Simulation summary

When ScAl3N4 (Pm-3m) is calculated with LDA, the average volume per atom is 9 Å³ per atom.

When Mg2SnGeO6 (R3, no. 146) is calculated with MACE-MPA-0 (machine-learned potential), the average volume per atom is 11 Å³ per atom.

We ran PBE on molybdenum monocarbide (F-43m, no. 216) and found that its average volume per atom is 13 Å³ per atom.

When InMo7 (Im-3m, no. 229) is calculated with PET-OMat-S (machine-learned potential), the average volume per atom is 16 Å³ per atom.

When chalcopyrite lithium selenoindate is calculated with RPBE, the average volume per atom is 28 Å³ per atom.

Measurements on Ag2O (Pn-3m) find a volume of 17.98 Å³/atom (diffraction). We ran PBE on cubic disilver oxide and found that its average volume per atom is 19 Å³ per atom.

We ran LDA on GaAlO3 (Cm, no. 8) and found that its average volume per atom is 10 Å³ per atom.

We ran LDA on Pd2PtCo3O6 (C2/m) and found that its average volume per atom is 10 Å³ per atom.

In experiments on ZnWO4 (P2/c), the volume is 11.07 Å³/atom (293 K, diffraction). We ran vdW-DF on ZnWO4 (P2/c) and found that its average volume per atom is 12 Å³ per atom.

When Fe2Co3 (I4/mmm, no. 139) is calculated with PET-OMat-S (machine-learned potential), the average volume per atom is 11 Å³ per atom.

When Pd6SiGe2 (P-6, no. 174) is calculated with PET-OMat-S (machine-learned potential), the average volume per atom is 15 Å³ per atom.

When TaMo4 (Fmmm, no. 69) is calculated with LDA, the average volume per atom is 16 Å³ per atom.